When a sheet of Sn3S4Se2 (Cm) (2 layers) is calculated with PBE+D3(BJ) (remark: doubtful), the ionization potential is 6.35 eV.
We ran r2SCAN on the sodium magnesium antimonide NaMgSb (Cmc21) and found that its volume per atom is 32.4 A^3/atom. In experiments on NaMgSb (P4/nmm), the volume is 27.57 Å³/atom (diffraction).
When CdAg intermetallic (P4/mmm) is calculated with vdW-DF-C09 (remark: doubtful: the cell and its end members may not have kept one structure), the mixing enthalpy (reference states: Cd and Ag, both in space group Fm-3m) is -100.8 meV/atom.
We ran PBE on the (110) surface of zinc-blende CdS (F-43m) (16.8 Å film) and found that its specific surface energy is 0.35 J/m^2.
We ran HSE06 on a two-dimensional crystal of BiSbTe3 (P2/m) (2 layers thick) and found that its calculated energy band gap is 0.70 eV.
We ran TASK on HfZrGeSiO8 (Pm) and found that its electron effective mass m* is 0.61 m_0.
When Sn-site Ga (4-fold site) in tin carbide Sn5C3 (P-43m) (1 of 20 replaced) is calculated with MACE-MPA-0 (machine-learned potential), the substitution energy is -0.88 eV.
When the (11-20) facet of Al4P2AsSb (R3m) (10.1 Å thick film) is calculated with revPBE, the ionization potential is 4.74 eV.
We ran PET-OMat-S (machine-learned potential) on HfNb2C3 (Immm) and found that its transverse elastic wave velocity in the polycrystal is 4.230 km s⁻¹ and its Debye temperature from elastic constants is 614.2 K.
We ran LDA on the (11-20) surface of CuPt-ordered Ga2PAs (R3m) (9.7 Å film) and found that its ionization potential is 5.26 eV.
We ran r2SCAN on triiron carbide (Fe3C) (Pnma) and found that its electronic density of states near the Fermi level (within about 0.4 eV) is 0.553 states/eV per atom, its spin polarization near the Fermi level is -37.50 % and its maximum atom-resolved spin moment is 2.220 μB.
We ran LDA on the (100) facet of γ′-Cu3Al (4.2 Å thick film) (remark: doubtful: it includes the strain energy of another functional's geometry) and found that its specific surface energy is 1.71 J/m^2.
We ran PBE+D3(BJ) on indium(II) telluride (InTe) (R3m) and found that its a-axis length is 4.307 angstrom, its c is 25.96 angstrom, its crystallographic density Dx is 5.792 g cm⁻³, its nearest-neighbor distance averaged over all atoms is 2.815 angstrom and its mean spacing of neighbouring layers is 8.654 angstrom. In experiments on InTe (tetragonal, I4/mcm), the density is 6.29 g/cm³.
When a two-dimensional crystal of ZnGeBr6 (R3) (3 layers thick) is calculated with PBE+D3(BJ) (remark: doubtful), the ionization potential is 6.90 eV.
We ran mBJ on magnesium difluoride (MgF2) (Pa-3) and found that its calculated largest spacing between adjacent energy levels near the Fermi level is 10.55 eV and its calculated gap between the highest occupied and lowest unoccupied levels is 10.55 eV. Measurements on MgF2 (P42/mnm) find a band gap of 12.0 eV.
When a neutral In-on-S antisite in In2SeS (P-3m1) (under -1.5% of biaxial strain in the (0001) plane, 32-atom cell) is calculated with PBE+D3(BJ), the average displacement of first-nearest-neighbor atoms away from the defect site is -0.016 angstrom and the largest host-atom relaxation distance is 0.197 angstrom.
When a neutral vacancy on the Cr sublattice in HCrO2 (Pm) (periodic cell with 32 atoms) is calculated with PBE+U, the M_tot per cell is 2 μB and the maximum atom-resolved spin moment is 2.855 μB.
We ran PBE on Cd2Zn3S4Se (R3m) and found that its calculated energy band gap is 1.19 eV.
We ran optB88-vdW on the (001) facet of tantalum diarsenide (TaAs2) (C2/m) (20.2 Å thick film) (remark: doubtful: it includes the strain energy of another functional's geometry) and found that its specific surface energy is 1.92 J/m^2.
When SnBiSbSe4 (R3m) is calculated with rev-vdW-DF2, the a-axis length is 4.152 angstrom, the c is 39.16 angstrom, the crystallographic density Dx is 6.521 g cm⁻³, the nearest-neighbor distance averaged over all atoms is 2.909 angstrom and the mean spacing of neighbouring layers is 13.05 angstrom.
When a neutral vacancy on the N sublattice in AlBNP (P3m1) (36-atom supercell, -1% in-plane biaxial strain, (0001)-oriented in the ordered crystal's frame, pure-element reservoirs) is calculated with PBE, the formation energy is 4.52 eV.
We ran r2SCAN on the (100) facet of NbW2 intermetallic (Fmmm) (6.4 Å thick film) (remark: doubtful: it includes the strain energy of another functional's geometry) and found that its specific surface energy is 3.76 J/m^2.
We ran r2SCAN+rVV10 on the gallium indium antimonide GaInSb2 (Cm) and found that its calculated energy band gap is 0.00 eV. In the lab, Ga0.5In0.5Sb (alloy, F-43m) shows a band gap of 0.43 eV.
We ran LDA on the (100) facet of NaZn2Ga2 intermetallic (I4/mmm) (5.9 Å thick film) and found that its WF is 3.77 eV.